Crystal; Symmetry; System; Theory; Remark; Result; expt.
PbSnSSe(11-20) surface; R3m; 6.3 Å thick film; HSE06; doubtful: the cells may differ in a second way, such as a distortion that only some of them made, so their differences needn't come from the stated change; calculated band gap 0.90 eV; -
Sc2SbS(11-20) surface; R3m; 9.3 Å thick film; PET-OMAD-S (machine-learned potential); -; surface formation energy 1.13 J m-2; -
SrAuP; I41md; -; PBEsol; -; calculated band gap 0.00 eV; -
ordered Si0.5Ge0.5C2N4; P-43m; -; r2SCAN; -; calculated band gap 4.96 eV; -
In3AsS3; P1; tin replacing arsenic, 1 in every 4 substituted; HSE06; doubtful: a missing or small moment may come from starting with too little spin, or none; "calculated widest gap in the density of states around EF 0.582 eV; calculated electronic gap between occupied and empty levels 0.000 eV; total spin moment ms of the cell 0.000 Bohr magnetons; largest local spin magnetic moment μ_spin 0.000 Bohr magnetons"; -
CaSnO3; R-3; (10-11) surface, 4.5 Å film; PBEsol; -; calculated band gap 2.50 eV; bulk CaSnO3 (R-3): band gap = 4.4 eV (powder, optical absorption)
ordered PbSe0.4Te0.6(100) surface; Immm; 4.4 Å thick film; r2SCAN+rVV10; doubtful: the cells may differ in a second way, such as a distortion that only some of them made, so their differences needn't come from the stated change; calculated minimum direct band gap 1.338 eV; -
ordered Hg0.4Cd0.6S0.6Te0.4; Cm; -; MS0; -; calculated band gap 0.00 eV; -
K2PtIBr3; Amm2; -; PBEsol; -; "ρ 4.356 g/cm^3; average nearest-neighbor distance ⟨dNN⟩ 2.722 Å; cell parameter a 4.409 Å; b-axis length 10.92 Å; cell parameter along the c axis 10.13 Å; mean nearest-neighbour (NN) separation for bromine 2.444 Å"; -
tetragonal LaVO4; -; tungsten replacing vanadium, dopant: W, 25%; SCAN; -; "total spin moment ms of the cell 0.926 Bohr magnetons; largest local spin magnetic moment μ_spin 0.299 Bohr magnetons"; -
AuAsTe(100) surface; C2/m; 17.2 Å thick film; r2SCAN; -; surface formation energy 0.40 J m-2; -
TiNbCN; I41md; antimony replacing niobium, 1 in every 8 substituted; PBEsol; -; average DOS within approximately ±0.4 eV of the Fermi level 0.337 states/eV per atom; -